DFT results

formula  space group  system  theory  remark  result  lab value
SnGe3Te4  Cm  +2.4% biaxial strain in the (001) plane, other dimensions held  SCAN  -  effective mass of electrons 0.21 m_e  -
karelianite (V2O3)  -  +1.5% biaxial strain parallel to (0001)  PBEsol  -  magnetization M 0.44 Bohr magnetons per atom  -
rocksalt HfC  Fm-3m  -3% uniaxial strain parallel to [001]  PBEsol  -  lowest optical phonon frequency at Γ (imaginary shown as negative) 425.7 cm⁻¹  -
orthorhombic KTlH2O2  Amm2  pressurized to 6 GPa  PBE  -  volume 13.5 Å³/atom  -
monoclinic Ge3SiO8  C2/m  -  HSE03  -  calculated band-gap energy 3.53 eV  -
orthorhombic ZrTaSi4  F222  -  PBEsol  -  volume 15.2 Å³/atom  -
trigonal Pb2SeTe  P3m1  -  WC  -  volume 38.5 Å³/atom  -
2H-AuAlO2  P63/mmc  -  PBEsol  -  calculated density 9.601 g/cc; average nearest-neighbor distance 1.966 angstrom; cell length a 2.898 angstrom; c lattice constant 12.18 angstrom; ⟨d⟩ from the Au site to its 2 NNs 2.097 angstrom  -
orthorhombic In2O3  Pbcn  -  PBE  -  calculated minimum direct energy gap 0.768 eV  In2O3 (cubic, Ia-3): band gap = 2.8 eV (direct)
B1 SiC  -  -  LAK  doubtful: it includes the strain energy of another functional's geometry  ΔEf 0.62 eV per atom  SiC (cubic, beta, F-43m): formation enthalpy = -65.3 kJ/mol (298.15 K)
hexagonal LaPd2Ge3  P6/mmm  -  PBE  -  ΔEf -0.59 eV per atom  -
tetragonal TaCuCo2  P4/mmm  -  WC  doubtful: it includes the strain energy of another functional's geometry  ΔEf -0.15 eV per atom  -
BiSbTe3  -  free-standing 2D crystal, biaxial strain ε∥ = +1.5%  PBEsol  -  direction-averaged hole mass mh (harmonic mean) 0.651 m_e; E_strain 3.200 meV per atom; mean in-plane 2D stress (positive = tensile) 1.052 N/m  -
B31 NiSi  -  -  LDA  -  DOS within ~0.4 eV of EF 0.256 states/eV per atom  -
K2NaGaAs2  Ibam  -2% biaxial strain in the (001) plane  PBEsol  without LO-TO splitting  highest phonon wavenumber at q = 0 (without LO–TO splitting) 228 cm⁻¹  -
monoclinic SiGe  Cm  -0.8% biaxial strain parallel to (010)  MACE-MPA-0 (machine-learned potential)  -  volume 21.5 Å³/atom  -
tetragonal ZrCuGa2  P4/nmm  with the lattice vectors of ZrCuSi2  PBE  -  DOS within ~0.2 eV of EF 0.513 states/eV per atom  -
rhombohedral TaNb6N7  R-3  -  PET-OMat-S (machine-learned potential)  without LO-TO splitting  highest phonon wavenumber at q = 0 (without LO–TO splitting) 594 cm⁻¹  -
ZnTe  -  -  LDA  -  birefringence (ne − no) 0.000  -
cubic Sn4Ge3C  P-43m  -1.2% uniaxial strain parallel to [111]  PBEsol  -  calculated band-gap energy 0.00 eV  -
monoclinic Sb4S4BrI3  Pm  +1% uniaxial strain parallel to [001]  GW (G₀W₀@PBE)  doubtful: the step to a band edge, which was taken from another method's bands, may not hold here  calculated band-gap energy 2.13 eV  -
trigonal BeZnSeTe  P3m1  -0.75% biaxial strain parallel to (0001)  PBE+D3(BJ)  -  calculated minimum direct energy gap 1.478 eV  -
zincblende AlN  -  with the lattice vectors of GaN  PBEsol  without LO-TO splitting  highest phonon wavenumber at q = 0 (without LO–TO splitting) 581 cm⁻¹  AlN (F-43m): highest zone-centre phonon = 646 cm⁻¹ (film, infrared spectroscopic ellipsometry)
cubic SrZrO3  -  -  PBEsol  -  compression modulus 165 GPa  SrZrO3 (Pnma): bulk modulus = 157 GPa (powder, quoted from McKnight et al. and Knight and Bull)
orthorhombic WRuIrCo  Pmmm  -0.75% uniaxial strain parallel to [100]  PBEsol  -  cell length a 3.683 angstrom; lattice constant b 3.745 angstrom; c lattice constant 3.826 angstrom; calculated density 16.87 g/cc; average nearest-neighbor distance 2.626 angstrom; minimum distance from Ir to its nearest neighbors 2.626 angstrom  -
monoclinic Ru2IrNiSi8  P2/m  -  PET-OMat-S (machine-learned potential)  without LO-TO splitting  highest phonon wavenumber at q = 0 (without LO–TO splitting) 374 cm⁻¹  -
orthorhombic AgLiTa2S6  Cmmm  -  optB88-vdW  -  calculated band-gap energy 0.00 eV  -
C54 TiSi2  Fddd  pressurized to 12 GPa  r2SCAN  -  DOS within ~0.2 eV of EF 0.323 states/eV per atom  -
GaGe2SbS5  -  free-standing 2D crystal  SCAN  doubtful  ionisation energy 5.08 eV  -
monoclinic Y2TaNbO8  C2  -0.75% uniaxial strain parallel to [001]  MACE-MPA-0 (machine-learned potential)  -  E_strain 0.509 meV per atom; uniaxial stress (tension positive) -1.710 GPa  -
rhombohedral TlBiS2  R-3m  -  HSE06@PBE  -  calculated minimum direct energy gap 0.623 eV  band gap = 0.4 eV
Ba2SrTi3O9  P4/mmm  +0.5% uniaxial strain along [001]  PBE  -  volume 12.8 Å³/atom  -